DFT results

crystal & space group & system & theory & remark & result & measured \\
\hline
Ge6PbSn & P3m1, trigonal & +0.75% (0001) biaxial strain & vdW-DF-cx & - & density of states within about 0.2 eV of the Fermi level 0.090 states/eV per atom & - \\
FeF2 & P42/mnm & +2% uniaxial strain along [110], other dimensions held & PBEsol & not the ground state & density of states within about 0.2 eV of the Fermi level 0.539 states/eV per atom; spin polarisation near the Fermi level -100 %; largest spin moment on one atom 3.672 μB; energy relative to the unstrained cell 2.844 meV/atom; uniaxial stress, positive in tension 4.625 GPa & unstrained FeF2 (rutile, P42/mnm): ordered moment 4.05 μB (powder, for Fe, neutron diffraction) \\